DFT results

AlTiTaO6 (P42nm) by HSE06 -> calculated band gap 3.62 eV
MnNbS₄ (P2/m), at the lattice parameters of NbWS₄ by rev-vdW-DF2 -> calculated band gap 0.00 eV
KSrSb (P6₃/mmc) by HSE12 -> calculated band gap 1.24 eV
ordered AlAs₀.₈Sb₀.₂ (I4̄), [001] axis strained uniaxially by +1.5% by LDA -> calculated band gap 1.22 eV
famatinite-type In₀.₇₅Ga₀.₂₅As, [001] axis strained by +3%, remaining dimensions unchanged by HSE06 -> calculated band gap 0.30 eV [measured: unstrained In0.75Ga0.25As (alloy, F-43m): band gap = 0.57 eV (13 K, photoluminescence)]
BaS (P63/mmc), +2.25% shear strain between [0001] and [11-20] by r2SCAN -> calculated band gap 2.29 eV [measured: unstrained BaS (Fm-3m): band gap = 3.78 eV]
Nb2TaC2 (C2/c) by HSE06 -> calculated band gap 0.00 eV
Cu4STe3 (P4mm) by LDA -> calculated band gap 0.00 eV
Pb₄SSe₂Te (Imma), Imma-ordered, unlike-pair fraction 46% by PBEsol -> calculated band gap 0.00 eV
Zr₂Hf₂PtSe₁₀ (P3m1) by HSE06 -> calculated band gap 0.72 eV
MnCoPtAl (F4̄3m), (110)-plane biaxial strain: +1%, cell clamped out of plane by TPSS -> calculated band gap 0.00 eV
CsNaMgCdBi₂ (Pmm2) by HSEsol -> calculated band gap 0.18 eV
ZnHfF₆ (P3̄1c) by OFR2 -> calculated band gap 6.11 eV
Hf3Ti2S5Se5 (Cm) by HSE06+D3(BJ) -> calculated band gap 0.69 eV
YPt₂B₂C (I4/mmm), [001] axis strained uniaxially by +2% by HISS+SOC -> calculated band gap 0.00 eV [measured: unstrained YPt2B2C (LuNi2B2C type, I4/mmm): band gap = 0 eV (a metal, no gap)]
Sc₂CuInO₅ (P3m1) by LDA+U -> calculated band gap 0.00 eV
Al₅N₂P₂As (I4̄m2), at the lattice parameters of Al₅N₂P₂Sb by HSE06 -> calculated band gap 0.00 eV
Cr₆GaGe (Pm3̄), biaxial ε_∥ = +1.2%, (001) plane by PBEsol -> calculated band gap 0.00 eV
C₁₈H₄F₄N₄S₄ (P1̄) by PBEsol+D3(BJ) -> calculated band gap 1.23 eV
C18H12P4 (P-1) by BEEF-vdW -> calculated band gap 0.85 eV
Hg2Zn3S4Se (I-4m2) by WC -> calculated band gap 0.50 eV
V₃In (P4/mmm) by rev-vdW-DF2 -> calculated band gap 0.00 eV [measured: V3In (A15, Pm-3n): band gap = 0 eV (a metal, no gap)]
Hf₃S₅Te (P3m1), shear strain of +3% between the [112̄0] and [0001] directions by HSE06+D3(BJ) -> calculated band gap 0.00 eV
Zr₂TiS₆ (P3̄1m) by HSEsol -> calculated band gap 1.25 eV